Simulation summary

Experiment gives unstrained Rb2SnI6 (Fm-3m) a volume of 43.36 Å³/atom (diffraction). Calculations on cubic vacancy-ordered double perovskite rubidium hexaiodostannate(IV) (+2.4% biaxial strain in the (001) plane) with GGA-PBE yield an atomic volume of 47.3 Å3/atom.
With LAK, we obtain for Zr2SeS [No. 44] (on the lattice of Ti2SeS) a density of states N(E) averaged over approximately EF ± 0.2 eV of 0.073 states/eV per atom.